Simulation summary

Formula, Space group, Case, Theory, Remark, Result, experimental value
Ba2PbO4, Pbam, on the lattice of Sr2PbO4, DFT (PBEsol), without LO-TO splitting, highest zone-center phonon frequency 555 cm-1, -
Cr3Si-type Mo3Si, -, -, PW91, -, shear modulus (Hill average) 126.1 GPa; Young's modulus (Hill average) 323.9 GPa; elastic constant C11 465.4 GPa; elastic constant C12 142.6 GPa; elastic constant C44 106.8 GPa; Poisson's ratio (Hill average) 0.284, "Young's modulus = 304.11 GPa, C11 = 505 GPa (single crystal, nanoindentation), C44 = 130 GPa (single crystal, nanoindentation)"
Heusler MnNi2Ge, Fm-3m, at 2.5 GPa, DFT (PBE), -, net magnetic moment 0.97 μB/atom, -
HfZrTi2O8, C2/m, +0.5% biaxial strain in the (100) plane, r2SCAN meta-GGA, -, mean electron effective mass 1.00 m_e, -
CoFeB, Ima2, "+1.6% biaxial strain in the (001) plane, other dimensions held", DFT (PBEsol), -, computed band gap 0.00 eV, -
PbSnBi2, R3m, -, r2SCAN+rVV10, -, density of states within about 0.2 eV of the Fermi level 0.277 states/eV per atom; mean Fermi velocity 3.613 10⁵ m/s, -
cubic perovskite PbSnO3, -, "at 4 GPa, started as Pm-3m", DFT (PBEsol), -, lattice constant a 4.038 Å; density 9.428 g/cm³; mean distance to the nearest neighbour 2.186 Å; shortest distance from Pb to another atom 2.856 Å, PbSnO3 (phase not stated) at ambient pressure: density = 8.1 g/cm³
Sn2Ge3Si7, Cm, -, r2SCAN meta-GGA, -, formation energy 0.12 eV/atom, -
SiC, P-6m2, -, GFN1-xTB (tight binding), -, density of states within about 0.2 eV of the Fermi level 0.404 states/eV per atom; mean Fermi velocity 5.701 10⁵ m/s; energy relative to the R3m structure 1360 meV/atom, -
Ga6AsSb5, Cm, -, r2SCAN meta-GGA, -, density 5.487 g/cm³; mean distance to the nearest neighbour 2.589 Å; lattice constant a 18.61 Å; lattice constant b 4.291 Å; lattice constant c 8.582 Å; β of the conventional cell 103.3 °, -
Sn2CdZnO4, P4/mmm, -, SevenNet-l3i5 (machine-learned potential), -, bulk modulus 130 GPa, -
PbBi2Se4, -, "sheet, +1% uniaxial strain in its plane, at right angles to a shortest lattice vector", HSE06@PBE, -, computed smallest direct gap 1.538 eV, -
LaMn2Li3, P6/mmm, -, DFT (PBEsol), -, density of states within about 0.4 eV of the Fermi level 0.795 states/eV per atom; largest spin moment on one atom 3.352 μB, -
zinc-blende MgSe, F-43m, -, SevenNet-0 (machine-learned potential), -, longitudinal speed of sound in a polycrystal 4.838 km/s; transverse speed of sound in a polycrystal 2.503 km/s; elastic Debye temperature 278.1 K, -
wurtzite InAs, -, -, HSE06 hybrid DFT, -, computed smallest direct gap 0.541 eV, "InAs (wurtzite, P63mc): band gap = 0.44 eV (nanostructure, 300 K, polarized photocurrent spectroscopy)"
SiGe, R3m, "+2.4% biaxial strain in the (0001) plane, other dimensions held", DFT (PBE), -, lowest optical phonon at the zone centre (negative if imaginary) 93.72 cm⁻¹, -
Rb2LiBiCl6, P4/mmm, -, PET-MAD-S 1.6 (machine-learned potential), without LO-TO splitting, highest zone-center phonon frequency 259 cm-1, -
SiZr3O8, Pmmm, -, DFT (PBE), doubtful: it includes the strain energy of another functional's geometry, formation energy -2.85 eV/atom, -
Ge2Bi2Te5, R3m, -, PBEsol0, "doubtful: the step to a band edge, which was taken from another method's bands, may not hold here", computed smallest direct gap 0.838 eV, -
InBPSb, R3m, -, r2SCAN meta-GGA, -, lowest optical phonon at the zone centre (negative if imaginary) 68.28 cm⁻¹, -
Y2Sc2GaN5, R3m, -, PET-OMAD-S (machine-learned potential), -, bulk modulus 185 GPa, -
KCuVN2, P-4m2, +2% uniaxial strain along [110], r2SCAN meta-GGA, -, density of states within about 0.2 eV of the Fermi level 0.262 states/eV per atom; spin polarisation near the Fermi level 98.61 %; largest spin moment on one atom 1.105 μB, -
ordered InSe0.5S0.5, -, "2D form, +1% biaxial strain in its plane", HSE06@PBE, doubtful, electron affinity 4.37 eV, -
W4MnFeB4, P4/m, -, DFT (PBE), -, density of states within about 0.2 eV of the Fermi level 0.415 states/eV per atom; spin polarisation near the Fermi level -19.43 %; largest spin moment on one atom 1.820 μB, -
ordered Ge0.5Si1.5C3, Cm, -, PBEsol+D3, doubtful: it includes the strain energy of another functional's geometry, formation energy 0.50 eV/atom, -
ScGaN2, P3m1, -, r2SCAN meta-GGA, -, computed band gap 2.73 eV, -
WSbCl, P-6m2, -, DFT-LDA, -, volume 19.9 Å³/atom, -
Ba2TiSnO6, Fm-3m, +1.2% biaxial strain in the (001) plane, DFT (PBEsol), -, volume 13.5 Å³/atom, -
Cu2ZnGeTe4, I-42m, "+2.4% biaxial strain in the (001) plane, other dimensions held", DFT-LDA, -, "energy relative to the unstrained cell 11.42 meV/atom; mean in-plane stress, positive in tension 2.883 GPa", -
Ga4PN3, P-43m, -, GFN1-xTB (tight binding), -, volume 15.2 Å³/atom, -
Ti2NbVSi4, Pmmm, -, r2SCAN meta-GGA, -, volume 14.4 Å³/atom, -
AgTaW2, Cmm2, -, DFT (PBEsol), -, density 16.66 g/cm³; mean distance to the nearest neighbour 2.722 Å; lattice constant a 3.200 Å; lattice constant b 4.443 Å; lattice constant c 9.202 Å; mean distance from the Ag site to its 14 nearest neighbours 2.983 Å, -